Simulation summary

1. LaAgSeTe [P21/c]: SevenNet-0+D3(BJ) (machine-learned potential) mean atomic volume 25.5 A^3/atom
2. SrCu2N2 [P2/m], +1.5% biaxial strain in the (010) plane: PBE mean atomic volume 14.7 A^3/atom
3. TmMg [Pm-3m]: PBE mean atomic volume 28.8 A^3/atom [observed: volume 26.35 Å³/atom (diffraction)]
4. Ir3Co5 [Fmm2], biaxially strained by -2.4% in the (100) plane: SevenNet-0 (machine-learned potential) mean atomic volume 12.0 A^3/atom
5. SbGaAsN [I212121]: PET-OMat-S (machine-learned potential) mean atomic volume 20.3 A^3/atom
6. Ge3SiO8 [Imm2]: rigid-ion Morse (force field) mean atomic volume 9.1 A^3/atom
7. LuDyFe4 [F-43m], -2.4% biaxial strain in the (001) plane: PBEsol mean atomic volume 14.2 A^3/atom
8. In8Te2Se5S [P3m1]: PBE+D3(BJ) mean atomic volume 30.2 A^3/atom